compound & symmetry & system & method & remark & formation energy [eV atom⁻¹] & experimental value \\
\hline
SrFe3Ge4O12 & C2 & - & PBE+U & - & -2.1 & - \\
orthorhombic VTiW$_2$S$_8$ & Pmm2, no. 25 & - & rSCAN & doubtful: it includes the strain energy of another functional's geometry & -1.0 & - \\
akimotoite (MgSiO$_3$) & - & - & SevenNet-0 (machine-learned potential) & - & -2.7 & formation enthalpy -1509 kJ/mol (akimotoite, 298 K) \\
IrNiGeSi & P4mm & - & rSCAN & doubtful: it includes the strain energy of another functional's geometry & -0.3 & - \\
tetragonal Rh$_2$YGe$_2$ & I4/mmm, no. 139 & - & DFT-r2SCAN & doubtful: it includes the strain energy of another functional's geometry & -1.0 & - \\
trigonal GaScYN$_3$ & P3m1, no. 156 & - & DFT-PBE & doubtful: it includes the strain energy of another functional's geometry & -1.1 & - \\
Si2CGe & P3m1 & - & DFT (LDA) & - & 0.4 & - \\
cubic KNaO & F$\bar{4}$3m, no. 216 & - & DFT-PBE & - & -1.0 & - \\
trigonal SnSiC$_2$ & P3m1, no. 156 & P3m1 site ordering, fraction of unlike pairs = 38% & DFT-r2SCAN & doubtful: it includes the strain energy of another functional's geometry & 0.3 & - \\
Bi2PbZrO6 & Pmm2 & - & SCAN & - & -1.8 & - \\
trigonal Sn$_2$SSe$_3$ & P$\bar{3}$m1, no. 164 & - & PBE+D3(BJ) & - & -0.2 & - \\
orthorhombic Mg$_5$S$_2$Se$_2$Te & Imm2, no. 44 & - & DFT (LDA) & - & -1.3 & - \\
trigonal NbSi$_7$C$_8$ & P3m1, no. 156 & - & WC & doubtful: it includes the strain energy of another functional's geometry & -0.2 & - \\
Ca6As2Cl3Br3 & Pmmm & - & PET-OMAD-S (machine-learned potential) & - & -2.0 & - \\
rhombohedral Zn$_3$HgMgS$_5$ & R3m, no. 160 & - & DFT-PBE & - & -0.8 & - \\
trigonal PbGe$_2$ZrTe$_5$ & P3m1, no. 156 & - & MS2 & doubtful: it includes the strain energy of another functional's geometry & -0.4 & - \\
rhombohedral SnPdCuAg & R3m, no. 160 & - & PET-OMat-S (machine-learned potential) & - & -0.1 & - \\
W2MoTiSi5 & Cm & - & DFT-PBEsol & - & -0.4 & - \\
trigonal HgCuO$_2$ & P3m1, no. 156 & - & DFT-r2SCAN & doubtful: it includes the strain energy of another functional's geometry & -0.3 & - \\
monoclinic Al$_2$Ga$_2$Sb$_3$As & Pm, no. 6 & - & DFT-PBE & - & -0.2 & - \\
trigonal AlInN$_2$ & P3m1, no. 156 & - & DFT (LDA) & doubtful: it includes the strain energy of another functional's geometry & -0.9 & - \\
trigonal MoTiN$_2$ & P$\bar{3}$m1, no. 164 & - & DFT-PBE & - & -1.0 & - \\
CuSe & Cmcm & - & DFT-PBE & - & -0.1 & formation enthalpy -36.8 kJ/mol (β, 298 K) \\
rhombohedral KNbO3 & R3m & started as Cc & DFT-PBE & - & -2.6 & KNbO3 (orthorhombic perovskite, Amm2): formation enthalpy -1336 kJ/mol (powder, 298 K, oxide melt solution calorimetry with thermochemical cycle) \\